{"formula": "AgLiCl2", "sg": "#166", "case": "uniaxial strain ε = -0.5% along [0001]", "xc": "MACE-MPA-0+D3(BJ) (machine-learned potential)", "lowest zone-center optical phonon frequency (negative if imaginary) [cm^-1]": 74.42}
{"formula": "ScTaGeO", "sg": "#187", "xc": "MACE-MPA-0 (machine-learned potential)", "lowest zone-center optical phonon frequency (negative if imaginary) [cm^-1]": 41.67}
{"formula": "Sr2HfSnO6", "sg": "#225", "xc": "PBE", "lowest zone-center optical phonon frequency (negative if imaginary) [cm^-1]": -159.8}
{"formula": "Hf2SnGeO8", "sg": "Immm", "case": "at 5 GPa", "xc": "PBEsol", "lowest zone-center optical phonon frequency (negative if imaginary) [cm^-1]": 25.95}
{"formula": "SnBiSbS4", "sg": "I-4m2", "xc": "PET-OMAD-S (machine-learned potential)", "lowest zone-center optical phonon frequency (negative if imaginary) [cm^-1]": -98.63}
{"formula": "Si2CGe", "sg": "#115", "xc": "PBEsol", "lowest zone-center optical phonon frequency (negative if imaginary) [cm^-1]": 138.7}
{"formula": "w-BN", "sg": "P63mc", "case": "+1.5% uniaxial strain along [0001], other dimensions held", "experiment": "unstrained BN (F-43m): electronic permittivity 4.5", "xc": "PBEsol", "lowest zone-center optical phonon frequency (negative if imaginary) [cm^-1]": 466.5, "mean electronic dielectric constant ε∞": 4.660}
{"formula": "SnSi4C5", "sg": "#119", "case": "applied [100]–[001] shear of +3.6%", "xc": "PBE", "lowest zone-center optical phonon frequency (negative if imaginary) [cm^-1]": 138.8}
{"formula": "ZnSnPAs", "sg": "#25", "case": "under uniaxial strain of +1% in the [010] direction, other dimensions fixed", "xc": "PBE", "lowest zone-center optical phonon frequency (negative if imaginary) [cm^-1]": 66.75}
{"formula": "2H-ScCuO2", "sg": "#194", "xc": "PBE", "lowest zone-center optical phonon frequency (negative if imaginary) [cm^-1]": 52.58, "mean electronic dielectric constant ε∞": 5.860}
{"formula": "Ba2FeNbO6", "sg": "#225", "xc": "MACE-MPA-0 (machine-learned potential)", "lowest zone-center optical phonon frequency (negative if imaginary) [cm^-1]": 114.7}
{"formula": "low cristobalite (SiO2)", "experiment": "electronic permittivity 2.211 (in the basal plane)", "xc": "PBE", "lowest zone-center optical phonon frequency (negative if imaginary) [cm^-1]": 38.95, "mean electronic dielectric constant ε∞": 2.220}
{"formula": "Na3As", "sg": "#225", "xc": "PET-OMat-S (machine-learned potential)", "lowest zone-center optical phonon frequency (negative if imaginary) [cm^-1]": 78.72}
{"formula": "SnSi7C8", "sg": "#156", "case": "uniaxial strain ε = -1% along [0001]", "xc": "PBEsol", "lowest zone-center optical phonon frequency (negative if imaginary) [cm^-1]": 77.18, "mean electronic dielectric constant ε∞": 7.510, "long-wavelength index of refraction (isotropic average)": 2.740, "birefringence (ne − no)": 0.075}
{"formula": "hcp Pd", "sg": "P63/mmc", "case": "+2.25% shear strain between [1-100] and [0001]", "xc": "GFN1-xTB (tight binding)", "lowest zone-center optical phonon frequency (negative if imaginary) [cm^-1]": 59.28}
{"formula": "chalcopyrite AgInSe2", "case": "(001) plane strained biaxially by +2%", "xc": "LDA", "lowest zone-center optical phonon frequency (negative if imaginary) [cm^-1]": 27.82}